- tetragonal Mn₂CoIrPt₄ (space group #123), superlattice with 1/1 periodicity: PET-OMat-S (machine-learned potential) compression modulus 115 GPa
- monoclinic Ca₄AgAuN₂ (space group #12), superlattice with 2/2 periodicity: PET-OMAD-S (machine-learned potential) compression modulus 57 GPa
- tetragonal MoV₄ (space group #87): MACE-MPA-0 (machine-learned potential) compression modulus 202 GPa
- orthorhombic Co₂Cu₃Pd₃ (space group #59), superlattice with 2/2 periodicity: MACE-MPA-0 (machine-learned potential) compression modulus 153 GPa
- cubic MnCoPtGa (space group #216): PET-OMat-S (machine-learned potential) compression modulus 165 GPa
- PbCu2O3 (space group Pmmn): SevenNet-l3i5 (machine-learned potential) compression modulus 31 GPa
- AlB2-type hafnium diboride: optB88-vdW compression modulus 252 GPa; vs measured: bulk modulus 282 GPa (powder, radial X-ray diffraction under pressure)
- monoclinic ScTiAu₂ (space group #10), superlattice with 2/2 periodicity: SevenNet-l3i5 (machine-learned potential) compression modulus 113 GPa
- monoclinic MnRuAs₂P₂ (space group #3), superlattice with 2/2 periodicity: PET-OMat-S (machine-learned potential) compression modulus 155 GPa
- orthorhombic Pt₂CuAl₃ (space group #65): PET-OMat-S (machine-learned potential) compression modulus 157 GPa
- monoclinic MgAlGaSe₄ (space group #3), superlattice with 2/2 periodicity: PET-OMAD-S (machine-learned potential) compression modulus 40 GPa
- triclinic ordered Nb₂Se₁.₅S₁.₅ (space group #2), superlattice with 2/2 periodicity: PET-MAD-S 1.6 (machine-learned potential) compression modulus 83 GPa
- PdPtAuZn (space group P4/mmm), 1 + 1 superlattice: GGA-PBEsol compression modulus 194 GPa
- tetragonal HfMn₂As₂ (space group #139): PET-OMat-S (machine-learned potential) compression modulus 172 GPa
- tetragonal AuAlSn (space group #131), superlattice with 1/1 periodicity: WC compression modulus 85 GPa
- BaCa2Zn2CdIn (space group R3m), 1 + 1 superlattice: PET-MAD-S 1.6 (machine-learned potential) compression modulus 30 GPa
- CdTiAlGa (space group Pmmm), 1 + 1 superlattice: MACE-MPA-0 (machine-learned potential) compression modulus 99 GPa
- TaIrRhZn (space group I-4m2): PET-OMat-S (machine-learned potential) compression modulus 229 GPa
- NbNi (space group P4/mmm): SevenNet-l3i5 (machine-learned potential) (remark: doubtful: it relaxed to a cell whose proportions differ from the given one's by over 8%) compression modulus 233 GPa
- Co8FeAg (space group P2/m), 1 + 1 superlattice: MACE-MPA-0 (machine-learned potential) compression modulus 171 GPa
- monoclinic SrNiPtGe (space group #10), superlattice with 1/1 periodicity: PET-OMat-S (machine-learned potential) compression modulus 72 GPa
- trigonal PdTeSe (space group #156), superlattice with 1/1 periodicity: HSE06+D3(BJ) compression modulus 89 GPa
- orthorhombic Fe₂Pd₃Au (space group #65): PET-OMat-S (machine-learned potential) compression modulus 142 GPa
- trigonal ordered Mg₀.₅Zn₀.₅S (space group #156), superlattice with 2/2 periodicity: BLYP+U compression modulus 55 GPa
- cubic ordered Mo₃Mg₀.₅Cd₀.₅ (space group #200), superlattice with 1/1 periodicity: GGA-PBEsol compression modulus 214 GPa
- gamma titanium monoaluminide: BLYP compression modulus 103 GPa; vs measured: TiAl (γ, P4/mmm): bulk modulus 110 GPa (298 K)
- Sc8FeRuCo2 (space group P422), 1 + 1 superlattice: PET-OMat-S (machine-learned potential) compression modulus 84 GPa
- orthorhombic CrHfCN (space group #51), superlattice with 2/2 periodicity: GGA-PBEsol compression modulus 245 GPa
- cubic Pd₂AgSn (space group #225): PET-MAD-S 1.6 (machine-learned potential) compression modulus 127 GPa
- CoTeS (space group Pmn21): MACE-MPA-0 (machine-learned potential) compression modulus 98 GPa
- monoclinic ordered Cu₃Si₀.₅Ge₀.₅ (space group #11), superlattice with 2/2 periodicity: PET-MAD-S 1.6 (machine-learned potential) compression modulus 132 GPa
- trigonal ordered Cd₀.₅Hg₀.₅Te (space group #156), superlattice with 1/1 periodicity: PET-OMat-S+D3(BJ) (machine-learned potential) compression modulus 41 GPa